{"compound": "Ta2Se", "space_group": "P4/nmm", "method": "r²SCAN", "density of electronic states g(E) within roughly 0.2 eV on either side of the Fermi level [states/eV per atom]": 0.537}
{"compound": "Ga2O3", "system": "(0001) thin film, ~9 Å thick", "method": "HSE06@PBE", "electron affinity χ [eV]": 3.86}
{"compound": "B20 NiSi", "space_group": "P213", "method": "r²SCAN", "average volume per atom [Å3/atom]": 11.1, "experiment": "NiSi (Pnma): volume 12.10 Å³/atom (diffraction)"}
{"compound": "Hf4S2Se3Te3", "space_group": "P3m1", "system": "substitutional antimony impurity at the selenium site (Sb_Se) (site 1 of 3), 1 out of 9", "method": "PBE+D3(BJ)", "density of electronic states g(E) within roughly 0.4 eV on either side of the Fermi level [states/eV per atom]": 0.268}
{"compound": "In2ScN3", "space_group": "Cmc21", "method": "HSEsol", "calculated E_gap [eV]": 1.84}
{"compound": "In4AlGaP3As3", "space_group": "Cm", "method": "RPBE", "remark": "doubtful: it includes the strain energy of another functional's geometry", "alloy formation enthalpy from the P1 parent compounds In4Ga2P3As3 and In4Al2P3As3 [meV atom⁻¹]": -2.232}
{"compound": "CuP2", "space_group": "P21/c", "method": "GGA-PBEsol", "formation energy [eV atom⁻¹]": -0.16, "experiment": "formation enthalpy -121 kJ/mol (298.15 K)"}
{"compound": "Nb2C", "system": "(100) thin film, ~11 Å thick", "method": "GGA-PBEsol", "work function φ [eV]": 3.37}
{"compound": "CoRu2Ni2Si10", "space_group": "Imm2", "method": "MACE-MPA-0 (machine-learned potential)", "formation energy [eV atom⁻¹]": -0.38}
{"compound": "In4AlGaAs2Sb4", "space_group": "Cm", "method": "GGA-PBEsol", "formation energy [eV atom⁻¹]": -0.12}
{"compound": "B20 MnSi(001) slab", "system": "thickness t = 6.7 Å", "method": "DFT-LDA", "work function φ [eV]": 4.63}
{"compound": "PdNiGeSi", "space_group": "Pmn21", "system": "(100) surface, 6.7 Å film", "method": "r²SCAN", "remark": "doubtful: it includes the strain energy of another functional's geometry", "specific surface energy [J m⁻²]": 1.38}
{"compound": "L12 Pd3Pt", "space_group": "Pm-3m", "method": "GGA-PBEsol", "density [g/cm^3]": 14.60, "average nearest-neighbour interatomic distance [angstrom]": 2.745, "mean bond length at the Pt site for 12-fold coordination [angstrom]": 2.745, "mean bond length at the Pd site for 12-fold coordination [angstrom]": 2.745}
{"compound": "ScAg2(001) slab", "space_group": "I4/mmm", "system": "thickness t = 17.9 Å", "method": "GGA-PBEsol", "density of electronic states g(E) within roughly 0.2 eV on either side of the Fermi level [states/eV per atom]": 0.661}
{"compound": "MgZn2O3", "space_group": "Cm", "system": "neutral zinc vacancy (V_Zn) (site 1 of 4), pure-element reservoirs, 36-atom supercell", "method": "GGA-PBEsol", "ΔE_f [eV]": 5.66}
{"compound": "MnS", "space_group": "R-3m", "system": "substitutional cadmium impurity at the manganese site (Cd_Mn), 1 out of 14", "method": "PBE+rVV10L+U", "net spin magnetization integrated over the cell [μB]": 5, "maximum site-projected spin moment [μB]": 4.538}
{"compound": "La4SeSO12", "space_group": "C2", "method": "r2SCAN+rVV10", "calculated E_gap [eV]": 4.21}
{"compound": "CdZn2S2Se", "space_group": "P3m1", "method": "vdW-DF", "remark": "doubtful: it includes the strain energy of another functional's geometry", "formation energy [eV atom⁻¹]": -0.73}
{"compound": "gamma-TiCu", "method": "GGA-PBE", "average volume per atom [Å3/atom]": 14.5, "experiment": "volume 14.22 Å³/atom (diffraction)"}
{"compound": "SiC", "space_group": "I-4m2", "system": "neutral Li interstitial, under +1% of biaxial strain in the (001) plane, 32-atom cell, Si-rich", "method": "GGA-PBEsol", "remark": "doubtful", "ΔE_f [eV]": 1.79}
{"compound": "Cs3KBr2I2", "space_group": "R-3m", "method": "GGA-PBEsol", "average volume per atom [Å3/atom]": 47.6}
{"compound": "Si", "space_group": "P-1", "system": "substitutional boron atom (B_Si) (site 2 of 4), 1 out of 32", "method": "GGA-PBE", "length of lattice vector a [angstrom]": 3.839, "cell parameter along the b axis [angstrom]": 6.291, "c [angstrom]": 7.143, "⟨d⟩ from the doped site to its 4 NNs [angstrom]": 2.100, "change in average atomic volume [%]": -3.205}
{"compound": "GeCrTe3", "space_group": "R-3", "system": "sheet, 2 layers", "method": "r2SCAN+D3(BJ)", "average nearest-neighbour interatomic distance [angstrom]": 2.584, "vertical height h between the lowest and highest atoms [angstrom]": 10.41, "average interlayer spacing [angstrom]": 6.940}
{"compound": "YPbPS", "system": "(110) thin film, thickness t ≈ 12 Å (ordered-cell indices), Sc substitution at the outermost Y sites", "method": "GGA-PBE", "average nearest-neighbour interatomic distance [angstrom]": 2.744, "vertical height h between the lowest and highest atoms [angstrom]": 8.836, "shortest interatomic distance between a substituted site and the remainder of the film [angstrom]": 2.531}
{"compound": "W2MoSiGe5", "space_group": "C2", "method": "GGA-PBEsol", "density [g/cm^3]": 10.77, "average nearest-neighbour interatomic distance [angstrom]": 2.608, "length of lattice vector a [angstrom]": 4.746, "cell parameter along the b axis [angstrom]": 8.254, "c [angstrom]": 6.729, "conventional unit cell angle β [degrees]": 90.23}
{"compound": "MgCdZnS3", "space_group": "P3m1", "system": "Br substituting for S (next to 3 Cd and 3 Zn), 1 in 12", "method": "PBE+D3", "remark": "doubtful: it includes the strain energy of another functional's geometry", "substitution energy E_sub [eV]": 0.38}
{"compound": "CoCuO4", "space_group": "Cmmm", "method": "GGA-PBEsol", "average volume per atom [Å3/atom]": 9.1}
{"compound": "Sr2TiZrO6", "space_group": "P4/mcc", "method": "PBEsol+U", "calculated E_gap [eV]": 2.88}
{"compound": "HfNbAl6", "space_group": "C2/m", "method": "r²SCAN", "density of electronic states g(E) within roughly 0.2 eV on either side of the Fermi level [states/eV per atom]": 0.255}
{"compound": "rutile SnO2", "space_group": "P42/mnm", "system": "(001) surface, 4.8 Å film", "method": "PBE+D3(BJ)", "remark": "doubtful: it includes the strain energy of another functional's geometry", "specific surface energy [J m⁻²]": 2.26}
{"compound": "RuCuAl4(100) slab", "space_group": "I422", "system": "thickness t = 11.9 Å", "method": "r²SCAN", "density of electronic states g(E) within roughly 0.2 eV on either side of the Fermi level [states/eV per atom]": 0.434}
{"compound": "ordered Sr0.25Ca0.75", "space_group": "Pm-3m", "method": "GGA-PBE", "density [g/cm^3]": 1.910, "average nearest-neighbour interatomic distance [angstrom]": 3.997, "mean bond length at the Sr site for 12-fold coordination [angstrom]": 3.997, "mean bond length at the Ca site for 12-fold coordination [angstrom]": 3.997}